Computed values

compound, space group, system, functional, remark, valence band maximum below the vacuum level [eV], expt.
Cd2SSe (10-10) surface, "P63mc, No. 186", 3.7 Å thin film, HSE06@PBE, -, 6.2, -
CuPt-ordered AsGa2P (11-20) surface, "R3m, No. 160", 7.8 Å thin film, DFT (PBE), -, 5.2, -
Ca2GeSn (010) surface, "Amm2, No. 38", 4.6 Å thin film, DFT (r2SCAN), -, 2.9, -
AlGaInSb3 (11-20) surface, "P3m1, No. 156", 4.4 Å thin film, DFT (PBEsol), -, 5.0, -
romarchite (tin monoxide), -, "sheet, 3-layer", PBE+rVV10L, -, 4.4, "SnO (P4/nmm): ionisation energy = 4.65 eV (film, p-type, measured in air, photoelectron spectroscopy in air)"
Bi2GeSe2Te2 (10-11) surface, "R-3m, No. 166", 3.6 Å thin film, DFT (r2SCAN), -, 4.5, -
In3GaTe2Se2, Cm, "sheet, 2 layers", PBE+D3(BJ), doubtful, 5.3, -
AlAsBiIn (11-20) surface, "R3m, No. 160", 20.1 Å thin film, r2SCAN+D3(BJ), -, 4.7, -
SeTeZn2 (100) surface, "Pmn21, No. 31", 6.2 Å thin film, HSE06@PBE, -, 6.2, -
lonsdaleite (C), P63/mmc, "(0001) surface, 10.4 Å film, hydrogen-capped", r2SCAN+D3(BJ), -, 3.3, -
TlI, Fm-3m, "(001) surface, 14.2 Å film", hybrid DFT (HSE06), -, 5.9, TlI (Cmcm): ionisation energy = 5.6 eV (p-type)
InN3Sc2 (100) surface, "C2/m, No. 12", 6.8 Å thin film, DFT (PBEsol), -, 4.1, -
BrClK2 (11-20) surface, "R-3m, No. 166", 9.0 Å thin film, DFT (PBE), -, 5.7, -
AlN4Sc3 (11-20) surface, "R-3m, No. 166", 7.8 Å thin film, HSEsol, "doubtful: the step to a band edge, which was taken from another method's bands, may not hold here", 3.9, -
quartz (silica), "P3121, No. 152", "(0001) surface plane, 9.2 Å thin film", DFT (PBE), -, 8.4, SiO2 (amorphous): ionisation energy = 9.4 eV
Sb2Te3 (antimony(III) telluride), "Pnma, No. 62", "sheet, 2-layer", PBE+D3(BJ), -, 4.6, -
KO3Br, R3m, "(11-20) surface, 11.8 Å film", DFT (r2SCAN), -, 6.8, -
CdHgAsI, R3m, "(11-20) surface, 8.9 Å film", DFT (LDA), -, 5.2, -
Bi4GeSnTe8, "C2/m, No. 12", "sheet, 1L", DFT (LDA), -, 5.2, -
orthorhombic GeS, Pnma, "sheet, 3 layers", LDA+SOC, -, 5.1, "GeS (orthorhombic layered, Pnma): ionisation energy = 5.74 eV (XPS)"
Ge4H, -, sheet, HSEsol, -, 4.7, -
BiSbI6, P312, "sheet, 2 layers", PBE+D3(BJ), -, 6.1, -
B1 aluminum nitride (110) surface, -, 10.0 Å thin film, hybrid DFT (HSE06), -, 5.4, "AlN (P63mc): ionisation energy = 9.5 eV (air-exposed epitaxial film, unchanged after sputter and anneal, synchrotron ARUPS)"
Bi2OSe2, -, sheet, DFT (PBE), -, 5.4, -
2H-aluminum phosphide (10-10) surface, -, 10.1 Å thin film, hybrid DFT (HSE06), -, 6.2, -
Ge2N2O (110) surface, "Cmc21, No. 36", 14.8 Å thin film, DFT (LDA), -, 6.7, -
B1 calcium selenide (001) surface, -, 14.7 Å thin film, DFT (PBE), -, 4.8, -
BiSb3Sn2Te8, "Cm, No. 8", "sheet, 2-layer", revPBE, -, 4.7, -
hexagonal lanthanum chloride (0001) surface, -, 6.5 Å thin film, DFT (PBEsol), -, 6.8, -
AlGa2P3 (100) surface, "I-4m2, No. 119", 7.7 Å thin film, DFT (PBE), -, 5.4, -
CsCl-type cesium iodide (110) surface, -, 15.9 Å thin film, hybrid DFT (HSE06), -, 5.6, CsI (Pm-3m): ionisation energy = 6.45 eV (photoelectric threshold)
LiNbS3, R3c, "(11-20) surface, 6.3 Å film", DFT (PBE), -, 6.1, -